Calculated properties

formula; symmetry; theory; remark; computed band gap [eV]; observed
LaBiO2; P21/m; r2SCAN+rVV10; -; 0.00; -
Au7Sn2C; P-3; r2SCAN; -; 0.00; -
Sr4O3; C2/m, no. 12; r2SCAN; -; 0.00; -
NiBa3Te4; P-6m2, no. 187; r2SCAN; -; 0.49; -
La6NbNi; P21/m; r2SCAN; -; 0.00; -
Bi3RhCo; Cmmm, no. 65; r2SCAN+rVV10; -; 0.00; -
MoNbCa2O6; P21/c, no. 14; HSE06; -; 1.68; -
GaMnLi2; F-43m, no. 216; r2SCAN; -; 0.00; -
AuMoAsS; P3m1, no. 156; r2SCAN+rVV10; -; 0.29; -
CrMn3NaSe5; Ama2, no. 40; HSE06; -; 1.31; -
MgPd5P4; P4/mmm; r2SCAN+rVV10; -; 0.00; -
K8Sr2Re3O24As3; P3, no. 143; HSE06; -; 3.31; -
Al2InBeSiN5; P21, no. 4; HSE06; -; 4.46; -
LaNdAl2O6; P4/nbm; r2SCAN; 4f levels left out; 3.86; -
Nb2TaO8; P-1, no. 2; HSE06; -; 3.79; -
VAg2Cs4PS8; P-1, no. 2; HSE06; -; 2.59; -
HfFeNS2; R-3m, no. 166; r2SCAN+rVV10; -; 0.30; -
Ca2PN3; Cmce, no. 64; HSE06; -; 3.90; -
RuBiO4; P21/c, no. 14; HSE06; -; 1.35; -
Al2Ge2O7; P2/m, no. 10; r2SCAN; -; 3.45; -
B2O2S; P21/m; r2SCAN+rVV10; -; 4.06; -
Sn3SbAs; C2/c; r2SCAN+rVV10; -; 0.00; -
lithium gallate; Pna21, no. 33; G0W0 with spin-orbit coupling; -; 6.19; optical gap = 5.6 eV (at an unstated temperature, on a sample made by ion exchange)
indium disilicate; C2/m, no. 12; r2SCAN; -; 3.63; -